Crystal, Symmetry, Theory, Result, expt.
CsYTa2O7, Pmc21, HSE06, theoretical least direct gap 4.97 eV; theoretical band gap with spin-orbit coupling 4.88 eV; density 7.01 g/cm³; energy above competing phases 26 meV/atom, -
cesium mercury selenide Cs₂HgSe, Fm3̄m, HSE06, theoretical least direct gap 2.66 eV; theoretical band gap with spin-orbit coupling 2.27 eV, -
BiSbTe3, P2/m, HSE06, theoretical least direct gap 0.48 eV; theoretical band gap with spin-orbit coupling 0.16 eV, -
Ba₂₀O₁₉(O₂), I4/m, HSE06, theoretical least direct gap 3.44 eV, -
cadmium zinc tin oxide CdZnSn₂O₆, P1̄, HSE06, theoretical least direct gap 3.11 eV; theoretical band gap with spin-orbit coupling 3.01 eV, -
HfAs₂O₇, Cc, r²SCAN, theoretical least direct gap 4.61 eV, -
NaLu2AgO4, P-3m1, HSE06, theoretical least direct gap 4.56 eV, -
cadmium telluride CdTe₂, Pa3̄, HSE06, theoretical least direct gap 1.30 eV; theoretical band gap with spin-orbit coupling 0.98 eV, "CdTe2 (Pa-3): band gap = 1.08 eV (film, indirect gap)"
SnO(SO4), P212121, HSE06, theoretical least direct gap 4.17 eV; density 3.96 g/cm³, -
zinc palladium oxide Zn₂PdO₄, P4₁22, HSE06, theoretical least direct gap 3.19 eV; theoretical band gap with spin-orbit coupling 3.04 eV; density 6.54 g/cm³; energy above competing phases 8 meV/atom, -
Y2GeS4, Fd-3m, HSE06, theoretical least direct gap 1.87 eV, -
cadmium beryllium sulfide Cd₄BeS₅, I4̄, HSE06, theoretical least direct gap 2.59 eV; theoretical band gap with spin-orbit coupling 2.57 eV; density 4.53 g/cm³; energy above competing phases 31 meV/atom, -
indium gallium fluoride InGaF₄, Cmcm, HSE06, theoretical least direct gap 4.13 eV, -
CdMo4S8, P63/mmc, HSE06, theoretical least direct gap 1.19 eV; theoretical band gap with spin-orbit coupling 0.73 eV, -
Sr₂AlAsO₆, Fm3̄m, HSE06, theoretical least direct gap 3.26 eV; theoretical band gap with spin-orbit coupling 3.26 eV, -
CdAs₂O₆, P3̄1m, HSE06, theoretical least direct gap 4.64 eV; theoretical band gap with spin-orbit coupling 4.20 eV, -